rutile NiF2: theory against experiment

### Longitudinal speed of sound
| source | value | notes |
|---|---|---|
| BLYP | 5.86 km/s | calculated |
| PET-OMat-S (machine-learned potential) | 6.045 km/s | calculated |
| CHGNet 0.3.0 (machine-learned potential) | 4.591 km/s | calculated |
| r²SCAN+D4 | 6.11 km/s | calculated |
| PBEsol | 6.07 km/s | calculated |
| PBE+U | 5.92 km/s | calculated |
| vdW-DF2 | 5.9 km/s | calculated |
| r²SCAN+D3 | 6.11 km/s | calculated |
| PBE | 5.902 km/s | calculated |
| r²SCAN | 6.202 km/s | calculated |
| rev-vdW-DF2 | 5.91 km/s | calculated |
| vdW-DF-cx | 5.91 km/s | calculated |
| LDA | 6.24 km/s | calculated |
| AM05 | 5.99 km/s | calculated |
| lab | 6.147 km/s | rutile, 300 K, isotropic Hill average from single-crystal elastic constants, ultrasonic pulse |

### Poisson's ratio
| source | value | notes |
|---|---|---|
| r²SCAN+U | 0.34 | calculated |
| PET-OMat-S (machine-learned potential) | 0.317 | calculated |
| r²SCAN | 0.352 | calculated |
| HSE06 | 0.326 | calculated |
| r²SCAN0 | 0.338 | calculated |
| PBE | 0.333 | calculated |
| r²SCANh | 0.344 | calculated |
| PBEsol | 0.349 | calculated |
| LDA | 0.372 | calculated |
| CHGNet 0.3.0 (machine-learned potential) | 0.36 | calculated |
| PBE0 | 0.327 | calculated |
| PBE+U | 0.323 | calculated |
| B3LYP | 0.322 | calculated |
| revPBE | 0.316 | calculated |
| lab | 0.331 | rutile, 300 K, Hill average from single-crystal elastic constants, ultrasonic pulse |

### C66
| source | value | notes |
|---|---|---|
| r²SCAN | 104 GPa | calculated |
| optB86b-vdW | 94.9 GPa | calculated |
| LDA | 112 GPa | calculated |
| rVV10 | 93.7 GPa | calculated |
| vdW-DF2 | 83.7 GPa | calculated |
| rev-vdW-DF2 | 93.4 GPa | calculated |
| r²SCANh | 106 GPa | calculated |
| HSE06 | 97.8 GPa | calculated |
| PBEsol | 98.2 GPa | calculated |
| PBE0 | 98.4 GPa | calculated |
| BEEF-vdW | 81.2 GPa | calculated |
| HSEsol | 108 GPa | calculated |
| r²SCAN+U | 104 GPa | calculated |
| PBE | 85.9 GPa | calculated |
| lab | 99.4 GPa | 300 K, ultrasonic pulse superposition |

### C33
| source | value | notes |
|---|---|---|
| RPBE | 175 GPa | calculated |
| r²SCAN+D3 | 226 GPa | calculated |
| PBE | 195 GPa | calculated |
| PBEsol | 215 GPa | calculated |
| revPBE | 180 GPa | calculated |
| optB86b-vdW | 208 GPa | calculated |
| r²SCAN | 223 GPa | calculated |
| LDA | 241 GPa | calculated |
| r²SCAN+U | 222 GPa | calculated |
| BLYP | 190 GPa | calculated |
| PBE0 | 220 GPa | calculated |
| r²SCAN+D4 | 226 GPa | calculated |
| HSE06 | 218 GPa | calculated |
| PBE+U | 194 GPa | calculated |
| lab | 220.8 GPa | 300 K, ultrasonic pulse superposition |

### Volume
| source | value | notes |
|---|---|---|
| PBEsol | 10.9 Å³/atom | calculated |
| optB86b-vdW | 11.16 Å³/atom | calculated |
| HSEsol | 10.8 Å³/atom | calculated |
| PET-OMATPES (a learned potential that was trained on r²SCAN), at its own relaxed structure and not DFT's | 11.02 Å³/atom | calculated |
| r²SCAN | 11.01 Å³/atom | calculated |
| BLYP | 11.82 Å³/atom | calculated |
| LDA | 10.3 Å³/atom | calculated |
| OFR2 | 10.92 Å³/atom | calculated |
| LDA+U | 10.55 Å³/atom | calculated |
| PBE0 | 11.22 Å³/atom | calculated |
| PBE | 11.49 Å³/atom | calculated |
| HSE06 | 11.24 Å³/atom | calculated |
| CHGNet 0.3.0 (machine-learned potential) | 11.54 Å³/atom | calculated |
| PBEsol+U | 11.12 Å³/atom | calculated |
| lab | 11.11 Å³/atom | diffraction |
| lab | 11.11 Å³/atom | diffraction |

### C44
| source | value | notes |
|---|---|---|
| optB86b-vdW | 39.4 GPa | calculated |
| PBEsol | 41.2 GPa | calculated |
| HSE06 | 45.3 GPa | calculated |
| r²SCAN+D3 | 44.5 GPa | calculated |
| HSEsol | 47.3 GPa | calculated |
| r²SCAN | 44.3 GPa | calculated |
| B3LYP | 44.5 GPa | calculated |
| PBE0 | 45.6 GPa | calculated |
| PBE+U | 40.7 GPa | calculated |
| PBE | 39.4 GPa | calculated |
| rev-vdW-DF2 | 39.3 GPa | calculated |
| r²SCAN+U | 45.5 GPa | calculated |
| r²SCAN+rVV10 | 44.2 GPa | calculated |
| LDA | 41.9 GPa | calculated |
| lab | 46.5 GPa | 300 K, ultrasonic pulse superposition |

### Grüneisen parameter at 300 K
| source | value | notes |
|---|---|---|
| r²SCAN+U, quasi-harmonic to first order | 0.89 | calculated |
| lab | 0.88 | - |

### Debye temperature
| source | value | notes |
|---|---|---|
| BEEF-vdW | 425 K | calculated |
| revPBE | 425 K | calculated |
| rVV10 | 399 K | calculated |
| RPBE | 422 K | calculated |
| PET-OMat-S (machine-learned potential) | 462.2 K | calculated |
| B3LYP | 463 K | calculated |
| PBEsol | 431.2 K | calculated |
| PBE0 | 466 K | calculated |
| r²SCAN0 | 470 K | calculated |
| PBE | 433.3 K | calculated |
| LDA | 419 K | calculated |
| HSE06 | 466 K | calculated |
| PBE+U | 434 K | calculated |
| r²SCAN | 446 K | calculated |
| lab | 459 K | single crystal, from elastic constants |
| lab | 461.9 K | rutile, 300 K, from elastic constants, from Hill average sound velocities at room temperature, ultrasonic pulse |

### Lattice constant a
| source | value | notes |
|---|---|---|
| PBE0 | 4.675 Å | calculated |
| r²SCAN+D3 | 4.636 Å | calculated |
| PBEsol | 4.634 Å | calculated |
| HSE06 | 4.678 Å | calculated |
| AM05 | 4.654 Å | calculated |
| revTPSS | 4.677 Å | calculated |
| PBE | 4.72 Å | calculated |
| r²SCAN | 4.649 Å | calculated |
| LDA | 4.545 Å | calculated |
| rev-vdW-DF2 | 4.67 Å | calculated |
| LAK | 4.684 Å | calculated |
| MS2 | 4.659 Å | calculated |
| vdW-DF-cx | 4.651 Å | calculated |
| rVV10 | 4.696 Å | calculated |
| lab | 4.65 Å | rutile |
| lab | 4.65 Å | diffraction |